{"formula": "CSi3", "sg": "P3m1", "xc": "TPSS", "near-Fermi-level density of states (DOS, window half-width ≈ 0.4 eV) [states/eV per atom]": 0.193}
{"formula": "rhombohedral SrCa2Ga3Ge3H3", "sg": "R3", "xc": "PBEsol", "incompressibility [GPa]": 55}
{"formula": "(11-20)-oriented rhombohedral silver cobalt oxide surface", "sg": "R-3m", "case": "7.1 Å film", "xc": "PET-OMAD-S (machine-learned potential)", "surface formation energy [J m⁻²]": 1.55}
{"formula": "orthorhombic Ga2AlSb3", "sg": "C222_1", "xc": "PBEsol", "V/N [Å3/atom]": 28.8}
{"formula": "tetragonal Li2TaNbO6", "sg": "I4mm", "xc": "PBE", "V/N [Å3/atom]": 12.7}
{"formula": "rhombohedral Pd4Se7S", "sg": "R3", "xc": "r²SCAN", "remark": "doubtful: it includes the strain energy of another functional's geometry", "mixing energy relative to PdSe2 and PdS2 in the Pa-3 structure [meV atom⁻¹]": 8.930}
{"formula": "SnS2", "case": "sheet", "xc": "PBE", "calculated max. energy gap near EF [eV]": 1.571, "calculated highest occupied to lowest unoccupied eigenvalue gap [eV]": 1.571}
{"formula": "AlNbO4", "sg": "Pbcn", "case": "(010) surface, 16.9 Å film", "xc": "PBEsol", "electron affinity (EA) [eV]": 4.15}
{"formula": "(11-20)-oriented rhombohedral Al2NP surface", "sg": "R3m", "case": "8.6 Å film", "xc": "PBEsol", "electron affinity (EA) [eV]": 4.37}
{"formula": "CdI2-type iron(II) iodide", "case": "neutral H interstitial defect, 24-atom cell, I-rich", "xc": "rev-vdW-DF2", "E_f [eV]": 0.80}
{"formula": "cubic Ti6Ir7Al16", "sg": "Fm-3m", "xc": "PET-MAD-S 1.6 (machine-learned potential)", "E_form [eV per atom]": -0.85}
{"formula": "(001)-oriented monoclinic PdNiSi2 surface", "sg": "P2_1/m", "case": "17.5 Å film", "xc": "PBEsol", "nearest-neighbor distance averaged over all atoms [angstrom]": 2.313, "z_max − z_min of the slab's atomic positions [angstrom]": 16.33, "closest atom–atom distance [angstrom]": 2.267}
{"formula": "cubic TiCo", "sg": "Pm-3m", "xc": "PBEsol", "unit cell dimension a [angstrom]": 2.935, "calculated density [g/cm3]": 7.014, "nearest-neighbor distance averaged over all atoms [angstrom]": 2.542, "mean bond length at the Co site for 8-fold coordination [angstrom]": 2.542, "observed": "a = 2.992 Å (X-ray diffraction)"}
{"formula": "L12 AlCo3", "xc": "LDA", "calculated E_gap [eV]": 0.00}
{"formula": "orthorhombic Hg3Zn2Te5", "sg": "Imm2", "xc": "MACE-MPA-0 (machine-learned potential)", "Debye characteristic temperature from elastic data [K]": 158.9}
{"formula": "(001)-oriented orthorhombic SrPtIn2 surface", "sg": "Cmcm", "case": "12.0 Å film", "xc": "PET-OMat-S (machine-learned potential)", "surface formation energy [J m⁻²]": 0.74}
{"formula": "SnGeSb4Te8", "sg": "P2/m", "xc": "PET-OMat-S (machine-learned potential)", "V/N [Å3/atom]": 30.8}
{"formula": "orthorhombic In3PAsSb", "sg": "Imm2", "xc": "SevenNet-0 (machine-learned potential)", "V/N [Å3/atom]": 30.6}
{"formula": "Ga3P2As", "sg": "P3m1", "case": "(11-20) surface, 7.7 Å film", "xc": "HSE06@PBE", "valence band maximum below the vacuum level [eV]": 5.58}
{"formula": "orthorhombic ZrTiGe2O8", "sg": "Immm", "xc": "LDA+U", "remark": "doubtful: it includes the strain energy of another functional's geometry", "mixing energy relative to TiGeO4 and ZrGeO4 in the Cmmm structure [meV atom⁻¹]": 6.514}
{"formula": "(111)-oriented L12 Zr3Al surface", "case": "5.1 Å film", "xc": "PBEsol", "near-Fermi-level density of states (DOS, window half-width ≈ 0.2 eV) [states/eV per atom]": 1.992}
{"formula": "ZrTiSi2", "case": "slab cut parallel to the (010) plane, about 14 Å thick (on the ordered crystal's own axes)", "xc": "r²SCAN", "near-Fermi-level density of states (DOS, window half-width ≈ 0.2 eV) [states/eV per atom]": 0.493}
{"formula": "(110)-oriented orthorhombic CoNiSi2 surface", "sg": "Pmm2", "case": "4.4 Å film", "xc": "PBE", "E_vac − EF [eV]": 4.91}
{"formula": "(110)-oriented cubic Ru2CoSn surface", "sg": "Fm-3m", "case": "4.3 Å film", "xc": "PBE", "E_vac − EF [eV]": 4.54}